monoclinic ordered CsCl0.5Br0.5 (C2/m, #12)
functional: DFT (PBE)
volume: 47.3 A^3/atom

trigonal MoSi3C4 (P3m1, #156)
functional: DFT (r2SCAN)
volume: 10.9 A^3/atom

orthorhombic AlGaInP3 (Imm2, #44)
functional: GFN1-xTB (tight binding)
volume: 23.1 A^3/atom

orthorhombic In2Sc2YN5 (Imm2, #44), under biaxial strain of +0.8% in the (001) plane
functional: DFT (PBEsol)
volume: 12.5 A^3/atom

CeAgCuGe2 (I-4m2), -0.5% biaxial strain in the (001) plane
functional: PET-OMat-S (machine-learned potential)
volume: 19.1 A^3/atom

orthorhombic Co2MoB4 (Immm, #71), under biaxial strain of +1.5% in the (010) plane
functional: vdW-DF-cx
volume: 8.3 A^3/atom
experimental value: unstrained Co2MoB4 (Immm): volume = 8.34 Å³/atom (diffraction)

hexagonal WN (tungsten mononitride) (P63/mmc, #194), +0.75% uniaxial deformation along [1-100]
functional: DFT (PBE)
volume: 10.3 A^3/atom
experimental value: unstrained WN (P-6m2): volume = 10.23 Å³/atom (diffraction)

cubic Ni2Li3Ge3 (Pn-3m, #224)
functional: DFT (PBE)
volume: 12.9 A^3/atom

tetragonal ZnHg2Se3 (I-4m2, #119)
functional: Stillinger-Weber (force field)
volume: 26.2 A^3/atom

rhombohedral HgBaS2 (R-3m, #166)
functional: DFT (PBEsol)
volume: 37.8 A^3/atom
experimental value: HgBaS2 (Pmc21): volume = 27.86 Å³/atom (296 K, diffraction)

Ti4CN3 (C2/m), +1.6% uniaxial strain along [100]
functional: DFT (LDA)
volume: 9.4 A^3/atom

Zr3VN4 (Pm-3m)
functional: SevenNet-l3i5 (machine-learned potential)
volume: 11.7 A^3/atom

tetragonal IrMnTi2 (P4/mmm, #123)
functional: RPBE
volume: 14.3 A^3/atom

rhombohedral Ga3In4N7 (R3m, #160)
functional: DFT (PBE)
volume: 14.2 A^3/atom

rhombohedral AlBi2ScO6 (R3, #146)
functional: PET-OMat-S (machine-learned potential)
volume: 12.7 A^3/atom

rhombohedral Cu2Li7N3 (R-3m, #166)
functional: PBE+D3
volume: 10.7 A^3/atom